DFT results

## PbSiGe2 (space group P3m1)
PET-OMAD-S (machine-learned potential) results
remark: without LO-TO splitting
top zone-centre optical mode: 372 cm-1

## ScN (space group P63mc), on the lattice of InN
PET-OMAD-S (machine-learned potential) results
remark: without LO-TO splitting
top zone-centre optical mode: 507 cm-1
experiment: ScN (Fm-3m): highest zone-centre phonon 340.7 cm⁻¹ (film, spectroscopic ellipsometry)

## ZrS2 (space group P42/nmc)
r2SCAN meta-GGA results
remark: without LO-TO splitting
top zone-centre optical mode: 379 cm-1
experiment: ZrS2 (1T trigonal, P-3m1): highest zone-centre phonon 334 cm⁻¹ (300 K, micro-Raman spectroscopy)

## Ga6AlP3As4 (space group R3m)
GFN1-xTB (tight binding) results
remark: without LO-TO splitting
top zone-centre optical mode: 343 cm-1

## strontium tin titanium oxide Sr2SnTiO6 (space group I4/m)
MACE-MPA-0 (machine-learned potential) results
remark: without LO-TO splitting
top zone-centre optical mode: 743 cm-1

## zinc-blende ZnS (space group F-43m), +1% biaxial strain in the (001) plane, other dimensions held
CHGNet 0.3.0 (machine-learned potential) results
remark: without LO-TO splitting
top zone-centre optical mode: 241 cm-1
experiment: unstrained ZnS (F-43m): highest zone-centre phonon 276.9 cm⁻¹ (inelastic neutron scattering at room temperature)

## hexagonal delafossite ScCuO2, biaxially strained by +2.4% in the (10-10) plane, cell otherwise fixed
PET-OMat-S+D3(BJ) (machine-learned potential) results
remark: without LO-TO splitting
top zone-centre optical mode: 676 cm-1

## Sb2Te3 (antimony telluride), freestanding sheet, uniaxially strained by -1.6% along a shortest lattice vector
PET-OMat-S (machine-learned potential) results
remark: without LO-TO splitting
top zone-centre optical mode: 172 cm-1

## C15 CaPd2
MACE-MPA-0 (machine-learned potential) results
remark: without LO-TO splitting
top zone-centre optical mode: 220 cm-1

## TaNbCN (space group Pmm2), +2.4% biaxial strain in the (010) plane
GGA-PBE results
remark: without LO-TO splitting
top zone-centre optical mode: 587 cm-1

## Co4GeSi3 (space group R3), at 4.5 GPa
PET-OMAD-S (machine-learned potential) results
remark: without LO-TO splitting
top zone-centre optical mode: 434 cm-1

## ordered Ge0.125Si0.875 (space group Pmm2)
r2SCAN meta-GGA results
remark: without LO-TO splitting
top zone-centre optical mode: 510 cm-1